C6H16N4O6 (P21/c): theory against experiment

Volume
- experiment: 8.22 Å³/atom (150 K, diffraction)
- calculated, r²SCAN+rVV10: 7.75 Å³/atom